First-principles data

With r2SCAN+rVV10, we obtain for Cs2NaGaP2 (Ibam, no. 72) an average volume per atom of 29 Å³/atom.

With r2SCAN, we obtain for KReBr4Cl2 (C2/c, no. 15) a calculated band gap Eg of 0.0 eV.

With r2SCAN+rVV10, we obtain for vacancy-ordered double perovskite Rb2HfBr6 a magnetic moment per atom of 0.0 μB/atom.

Calculations on Ta2Ni2Os (I4/mmm, no. 139) with r2SCAN yield an E_form of -0.3 eV atom⁻¹.

With r2SCAN, we obtain for Cs2PdBr4 (P4/mmm) a crystallographic density Dx of 3.83 g/cm³, a decomposition energy (negative if stable) of -22 meV/atom and a cohesive energy of the solid of 2.93 eV atom⁻¹.

With HSE06, we obtain for NaSmO2 (I41/amd) (remark: 4f levels left out) a calculated band gap Eg of 5.3 eV.

With PBEsol, fully quasi-harmonic, we obtain for Ti2Ni5Pt (Cmcm, no. 63) a full-QHA αV/3 at 300 K (PBEsol) of 9.9 ppm/°C.

With PBE, we obtain for Er2CuSi3 (Fmmm, no. 69) an average volume per atom of 18 Å³/atom.

With r2SCAN, we obtain for Ti6Ga2B (P-62m) a crystallographic density Dx of 5.30 g/cm³, a cohesive energy of the solid of 4.93 eV atom⁻¹ and a DOS at the Fermi level of 0.89 per eV per atom.

With PBE, we obtain for LiVI3 (R3c, no. 161) an average volume per atom of 30 Å³/atom.

With r2SCAN, we obtain for GdPt2Ga2 (P4/nmm, no. 129) an average volume per atom of 18 Å³/atom.

With r2SCAN+U, we obtain for Na7Ni12Te6O36 (P2, no. 3) (remark: the magnetic order is undecided) a magnetic moment per atom of 0.2 μB/atom.

With r2SCAN+U, we obtain for Fe9O10 (P-1, no. 2) an average volume per atom of 11 Å³/atom.

Calculations on YCoBN (P4/nmm) with PBE yield a magnetic moment per atom of 0.0 μB/atom.

With r2SCAN+rVV10, we obtain for Na3I6Br (C2/m, no. 12) (no spin) an E_form of -0.9 eV atom⁻¹.

With r2SCAN, we obtain for Mn6Fe3InGa2 (Imm2) a max. atomic moment of 3.72 Bohr magnetons, a magnetization of 0.00 T, an absolute spin polarisation at the Fermi level of 0.0 % and an energy of the lowest non-ferromagnetic order relative to the ferromagnetic state of -35.7 meV per magnetic atom.

Calculations on CoI6 (P42/n, no. 86) (transition: Néel) with PBE force theorem yield a paramagnetic Curie temperature θp (force theorem) of -10 K.

Calculations on MoCo3 (R-3m, no. 166) with r2SCAN yield a max. atomic moment of 1.27 Bohr magnetons, a magnetization of 0.00 T, an absolute spin polarisation at the Fermi level of 0.0 % and an energy of the lowest non-ferromagnetic order relative to the ferromagnetic state of -15 meV per magnetic atom.

With PBE, we obtain for alpha-Ta2C (P-3m1, no. 164) a calculated band gap Eg of 0.0 eV. As measured, it has a band gap of 0 eV (a metal, no gap).

With r2SCAN, we obtain for Li7ONTe (Imma) a magnetic moment per atom of 0.0 μB/atom.

With HSEsol, we obtain for 2H-CdI2 (P-3m1, no. 164) a calculated band gap Eg of 3.3 eV. Measurements on it find a band gap of 3.48 eV (an indirect gap, at 77 K, by optical absorption, on a single crystal).

With r2SCAN, we obtain for KGaGeS4 (Ama2, no. 40) an average volume per atom of 27 Å³/atom.

Calculations on AcOBr (P4/nmm, no. 129) with r2SCAN yield an average volume per atom of 24 Å³/atom. When it is measured, the volume is 22.62 Å³/atom (diffraction).

Calculations on LiTl (Pm-3m, no. 221) with r2SCAN yield an E_form of -0.3 eV atom⁻¹. Experimentally, it has a formation enthalpy of -53.6 kJ/mol, or -0.278 eV/atom (β-brass type, 298 K).